Fe3C-type Pt3Si was studied in r2SCAN, where its lattice parameter a equals 5.652 Å, its cell parameter along the b axis equals 7.569 Å and its length of lattice vector c equals 5.551 Å. An In atom occupying a Ni lattice site in Na2NiFeF7 (space group Imma) (1 of 4 replaced) was studied in r2SCAN (remark: not the ground state), where its lattice parameter a equals 7.323 Å, its cell parameter along the b axis equals 10.35 Å, its length of lattice vector c equals 7.437 Å, its mean distance between the dopant and its 6 nearest neighbours equals 2.054 Å and its change in average atomic volume equals 2.815 %. A Sn atom occupying a Ta lattice site in Ba2CoTaO6 (space group Fm-3m) (1 of 4 replaced) was studied in PBEsol, where its lattice parameter a equals 7.909 Å, its mean distance between the dopant and its 6 nearest neighbours equals 2.052 Å and its change in average atomic volume equals 0.605 %. Within r2SCAN, C40 TaSi2 (space group P6422) is found to have a lattice parameter a of 4.779 Å, a length of lattice vector c of 6.555 Å, a density ρ of 9.111 g/cm³, a mean nearest-neighbour (NN) spacing of 2.566 Å and a min. internuclear distance of 2.548 Å. Experiment gives TaSi2 (P6422) a = 4.77, c = 6.55 Å (C40) and a density of 9.14 g/cm³ (given as specific gravity). Within r2SCAN, TiTaNbRh (space group P4mm) is found to have a lattice parameter a of 3.192 Å, a length of lattice vector c of 6.463 Å, a density ρ of 10.71 g/cm³, a mean nearest-neighbour (NN) spacing of 2.761 Å and a min. internuclear distance of 2.756 Å. Within r2SCAN, an As atom occupying a N lattice site (site 2 of 4) in AlB3N4 (space group R3m) (25% As-doped) is found to have a lattice parameter a of 2.919 Å, a length of lattice vector c of 29.19 Å, a mean distance between the dopant and its 3 nearest neighbours of 1.934 Å and a change in average atomic volume of 28.21 %. A Si atom occupying an Al lattice site (site 4 of 4) in Al7N2As5 (space group Cm) (1 of 14 replaced) was studied in r2SCAN, where its lattice parameter a equals 6.386 Å, its cell parameter along the b axis equals 26.50 Å, its length of lattice vector c equals 3.737 Å, its mean distance between the dopant and its 4 nearest neighbours equals 2.338 Å and its change in average atomic volume equals -0.692 %. Within HSE06, a P atom occupying a N lattice site (next to 1 Al and 3 Ga) in InGa5Al2N8 (space group P-4m2) (1 of 16 replaced) is found to have a lattice parameter a of 6.481 Å, a length of lattice vector c of 4.590 Å, a mean distance between the dopant and its 4 nearest neighbours of 2.235 Å and a change in average atomic volume of 4.098 %. Within HSE06, SrCaCr2O8 (space group I-4m2) is found to have a lattice parameter a of 7.423 Å, a length of lattice vector c of 6.386 Å, a density ρ of 3.395 g/cm³, a mean nearest-neighbour (NN) spacing of 1.771 Å and a min. internuclear distance of 1.624 Å. A W atom occupying a Mo lattice site in TiMoCoAl (space group F-43m) (1 of 8 replaced) was studied in r2SCAN, where its lattice parameter a equals 6.137 Å, its mean distance between the dopant and its 8 nearest neighbours equals 2.655 Å and its change in average atomic volume equals 0.002 %. LaBiO3 (space group Pnma) was studied in r2SCAN, where its lattice parameter a equals 6.540 Å, its cell parameter along the b axis equals 8.744 Å, its length of lattice vector c equals 6.004 Å, its density ρ equals 7.659 g/cm³, its mean nearest-neighbour (NN) spacing equals 2.198 Å and its min. internuclear distance equals 2.126 Å. Rh3In (space group P63/mmc) was studied in r2SCAN, where its lattice parameter a equals 5.575 Å, its length of lattice vector c equals 4.509 Å, its density ρ equals 11.59 g/cm³, its mean nearest-neighbour (NN) spacing equals 2.739 Å and its mean bond length at the Rh site for 12-fold coordination equals 2.775 Å. Within r2SCAN, Ni substituting for Fe in FePd6In (space group P4/mmm) (1 in 4) is found to have a lattice parameter a of 3.938 Å, a length of lattice vector c of 7.809 Å, a mean distance between the dopant and its 12 nearest neighbours of 2.735 Å and a change in average atomic volume of -0.300 %. Within r2SCAN, Al substituting for Ge in La4GeTe3 (space group Cmmm) (1 in 4) is found to have a lattice parameter a of 9.190 Å, a cell parameter along the b axis of 12.94 Å, a length of lattice vector c of 4.554 Å, a mean distance between the dopant and its 6 nearest neighbours of 3.146 Å and a change in average atomic volume of 0.582 %. Within r2SCAN, a Be atom occupying a Ga lattice site (site 1 of 3) in InGa2As3 (space group Pmm2) (1 of 8 replaced) is found to have a lattice parameter a of 4.065 Å, a cell parameter along the b axis of 12.17 Å, a length of lattice vector c of 5.822 Å, a mean distance between the dopant and its 4 nearest neighbours of 2.309 Å and a change in average atomic volume of -2.312 %. Co substituting for Cu (site 2 of 3) in Ca2Cu4AlGe3 (space group C222) (1 in 12) was studied in r2SCAN, where its lattice parameter a equals 5.714 Å, its cell parameter along the b axis equals 5.716 Å, its length of lattice vector c equals 10.43 Å, its mean distance between the dopant and its 4 nearest neighbours equals 2.371 Å and its change in average atomic volume equals -0.295 %. A Zn atom occupying an Al lattice site in BaSrPdAl (space group R3m) (1 of 7 replaced) was studied in r2SCAN, where its lattice parameter a equals 4.450 Å, its length of lattice vector c equals 25.75 Å, its mean distance between the dopant and its 3 nearest neighbours equals 2.638 Å and its change in average atomic volume equals -0.433 %. An In atom occupying a Cd lattice site in CsRb3Cd2Sn2 (space group Pm) (12.5% In-doped) was studied in r2SCAN, where its lattice parameter a equals 7.122 Å, its cell parameter along the b axis equals 6.625 Å, its length of lattice vector c equals 7.535 Å, its mean distance between the dopant and its 2 nearest neighbours equals 2.781 Å and its change in average atomic volume equals -0.626 %. Within r2SCAN, Pd substituting for Ir in Y5Ir2 (space group P-1) (1 in 8) is found to have a lattice parameter a of 6.551 Å, a cell parameter along the b axis of 7.196 Å, a length of lattice vector c of 8.589 Å, a mean distance between the dopant and its 8 nearest neighbours of 3.020 Å and a change in average atomic volume of 0.588 %. Pb7S4Se3 (space group C2/m) was studied in HSE06, where its lattice parameter a equals 7.403 Å, its cell parameter along the b axis equals 4.277 Å and its length of lattice vector c equals 24.67 Å. A Zn atom occupying a Cd lattice site in MgCdHg2Te4 (space group P-42m) (1 of 4 replaced) was studied in r2SCAN, where its lattice parameter a equals 6.528 Å, its length of lattice vector c equals 6.485 Å, its mean distance between the dopant and its 4 nearest neighbours equals 2.670 Å and its change in average atomic volume equals -1.306 %. A Si atom occupying a Sb lattice site (site 3 of 5) in In3Ga3PSb5 (space group Pm) (20% Si-doped) was studied in r2SCAN, where its lattice parameter a equals 7.613 Å, its cell parameter along the b axis equals 4.259 Å, its length of lattice vector c equals 10.73 Å, its mean distance between the dopant and its 4 nearest neighbours equals 2.567 Å and its change in average atomic volume equals -4.486 %. TiNbMo5 (space group Fmm2) was studied in r2SCAN, where its lattice parameter a equals 3.166 Å, its cell parameter along the b axis equals 4.530 Å, its length of lattice vector c equals 31.35 Å, its density ρ equals 9.168 g/cm³, its mean nearest-neighbour (NN) spacing equals 2.708 Å and its min. internuclear distance equals 2.689 Å. Within r2SCAN, Co2Pt3Ni (space group P4/mmm) is found to have a lattice parameter a of 2.683 Å and a length of lattice vector c of 22.10 Å. TeO2 (space group P212121) was studied in r2SCAN, where its lattice parameter a equals 4.407 Å, its cell parameter along the b axis equals 4.871 Å and its length of lattice vector c equals 8.762 Å. Measurements on it find a = 4.351, b = 4.898, c = 8.576 Å (diffraction, on the paper's own axes). Within PBEsol, a (10-10) surface slab of La6GaSn2 (~7 Å thick, indexed on the ordered crystal's axes) is found to have a lattice parameter a of 4.796 Å, a cell parameter along the b axis of 8.148 Å, a mean nearest-neighbour (NN) spacing of 3.100 Å and a thickness excluding van der Waals radii of 5.327 Å. Sn substituting for Si (site 1 of 2) in GeSi2N4 (space group P21/m) (1 in 8) was studied in r2SCAN, where its lattice parameter a equals 7.815 Å, its cell parameter along the b axis equals 3.009 Å, its length of lattice vector c equals 7.824 Å, its mean distance between the dopant and its 4 nearest neighbours equals 1.980 Å and its change in average atomic volume equals 4.062 %. Pd3Cd4 (space group Immm) was studied in r2SCAN, where its lattice parameter a equals 3.092 Å, its cell parameter along the b axis equals 3.598 Å, its length of lattice vector c equals 22.11 Å, its density ρ equals 10.38 g/cm³, its mean nearest-neighbour (NN) spacing equals 2.823 Å and its mean bond length at the Pd site for 12-fold coordination equals 2.929 Å. Within PBEsol, MnAu7 (space group C2/m) is found to have a lattice parameter a of 5.751 Å, a cell parameter along the b axis of 5.750 Å and a length of lattice vector c of 8.571 Å. Within r2SCAN, a Ti atom occupying a Zr lattice site (site 1 of 2) in Hf3Zr4TaN8 (space group R-3m) (1 of 8 replaced) is found to have a lattice parameter a of 6.388 Å, a length of lattice vector c of 15.70 Å, a mean distance between the dopant and its 6 nearest neighbours of 2.259 Å and a change in average atomic volume of -1.072 %. Within r2SCAN, Co8NiAg (space group P3m1) is found to have a lattice parameter a of 2.526 Å and a length of lattice vector c of 20.64 Å. Within r2SCAN, FeIr2 (space group C2/c) is found to have a lattice parameter a of 5.370 Å, a cell parameter along the b axis of 5.370 Å and a length of lattice vector c of 11.69 Å.